{"compound": "monoclinic SbSe4Si", "space_group": "C2/m, monoclinic", "method": "r²SCAN+rVV10", "mean atomic volume [Å^3/atom]": 30.4}
{"compound": "monoclinic Au3Ni2Y", "space_group": "Pc, monoclinic", "method": "DFT (r2SCAN)", "mean atomic volume [Å^3/atom]": 16.6}
{"compound": "ScGe3As5", "space_group": "P4/nmm", "method": "r²SCAN+rVV10", "mean atomic volume [Å^3/atom]": 20.1}
{"compound": "orthorhombic B6CoScV", "space_group": "Pmma, orthorhombic", "method": "DFT (r2SCAN)", "mean atomic volume [Å^3/atom]": 8.3}
{"compound": "CaHf(BO3)2", "space_group": "R3", "method": "PBE0", "mean atomic volume [Å^3/atom]": 11.4}
{"compound": "monoclinic As3CrFe3", "space_group": "P21/m, monoclinic", "method": "r²SCAN+rVV10", "mean atomic volume [Å^3/atom]": 14.8}
{"compound": "triclinic S5W2", "space_group": "P1, triclinic", "method": "r²SCAN+rVV10", "mean atomic volume [Å^3/atom]": 19.7}
{"compound": "trigonal Ga2NiS5Sc", "space_group": "P3m1, trigonal", "method": "r²SCAN+rVV10", "mean atomic volume [Å^3/atom]": 19.8}
{"compound": "tetragonal HfSr2Zn", "space_group": "P4/nmm, tetragonal", "method": "DFT (r2SCAN)", "mean atomic volume [Å^3/atom]": 36.1}
{"compound": "monoclinic titanium tetrafluoride (TiF4)", "space_group": "P21/c, monoclinic", "method": "r²SCAN+rVV10", "mean atomic volume [Å^3/atom]": 12.4}
{"compound": "tetragonal AlLiO8Se2", "space_group": "P-4, tetragonal", "method": "DFT (r2SCAN)", "mean atomic volume [Å^3/atom]": 16.0}
{"compound": "orthorhombic Ce6Fe2Ga", "space_group": "Immm, orthorhombic", "method": "DFT (r2SCAN)", "mean atomic volume [Å^3/atom]": 26.4}
{"compound": "tetragonal Bi2Co2O5", "space_group": "I-4, tetragonal", "method": "r²SCAN+U+rVV10", "mean atomic volume [Å^3/atom]": 15.2}
{"compound": "orthorhombic GaO6Sc2Ti", "space_group": "Pna21, orthorhombic", "method": "r²SCAN+U", "mean atomic volume [Å^3/atom]": 11.6}
{"compound": "rhombohedral InNbO3", "space_group": "R-3, rhombohedral", "method": "DFT (r2SCAN)", "mean atomic volume [Å^3/atom]": 17.7}
{"compound": "orthorhombic Cr3Ni3Pd", "space_group": "Imm2, orthorhombic", "system": "without spin polarization", "method": "DFT (r2SCAN)", "mean atomic volume [Å^3/atom]": 11.4}
{"compound": "orthorhombic Ba2Mg3O5", "space_group": "Immm, orthorhombic", "method": "DFT (r2SCAN)", "mean atomic volume [Å^3/atom]": 13.9}
{"compound": "monoclinic Au2ISb", "space_group": "C2/m, monoclinic", "method": "r²SCAN+rVV10", "mean atomic volume [Å^3/atom]": 27.6}
{"compound": "tetragonal AlFeSi", "space_group": "P4/nmm, tetragonal", "method": "DFT (r2SCAN)", "mean atomic volume [Å^3/atom]": 13.4}
{"compound": "tetragonal Ba3Mo2O7", "space_group": "I4/mmm, tetragonal", "method": "r²SCAN+rVV10", "mean atomic volume [Å^3/atom]": 14.7}
{"compound": "orthorhombic Al3H4NiO8", "space_group": "Pmn21, orthorhombic", "method": "r²SCAN+U", "mean atomic volume [Å^3/atom]": 7.4}
{"compound": "CuGaO", "space_group": "C2/m", "method": "DFT (r2SCAN)", "mean atomic volume [Å^3/atom]": 11.8}
{"compound": "orthorhombic Br4CoCs2", "space_group": "Pnma, orthorhombic", "method": "r²SCAN+rVV10", "mean atomic volume [Å^3/atom]": 36.5}
{"compound": "Y2CoRu3", "space_group": "R-3m", "method": "DFT (r2SCAN)", "mean atomic volume [Å^3/atom]": 17.1}
{"compound": "rhombohedral CrCu4Se5", "space_group": "R-3m, rhombohedral", "method": "r²SCAN+rVV10", "mean atomic volume [Å^3/atom]": 19.3}
{"compound": "LiSnAs", "space_group": "R-3m", "method": "r²SCAN+rVV10", "mean atomic volume [Å^3/atom]": 21.9}
{"compound": "MnAu6Zn", "space_group": "Cm", "method": "DFT (r2SCAN)", "mean atomic volume [Å^3/atom]": 16.8}
{"compound": "monoclinic nickel(II) pyrophosphate (Ni2P2O7)", "space_group": "C2/c, monoclinic", "measured": "Ni2P2O7 (P21/c): volume = 10.71 Å³/atom (diffraction)", "method": "r²SCAN+U", "mean atomic volume [Å^3/atom]": 11.0}
{"compound": "tetragonal MnPdPt", "space_group": "P4/mmm, tetragonal", "method": "DFT (r2SCAN)", "mean atomic volume [Å^3/atom]": 14.8}
{"compound": "monoclinic AsIn2Se6V", "space_group": "P21/m, monoclinic", "method": "r²SCAN+rVV10", "mean atomic volume [Å^3/atom]": 24.9}
{"compound": "monoclinic AgAu2P5Ti", "space_group": "Pm, monoclinic", "method": "r²SCAN+rVV10", "mean atomic volume [Å^3/atom]": 17.3}
{"compound": "orthorhombic BiLiMg2Te", "space_group": "I212121, orthorhombic", "method": "r²SCAN+rVV10", "mean atomic volume [Å^3/atom]": 29.1}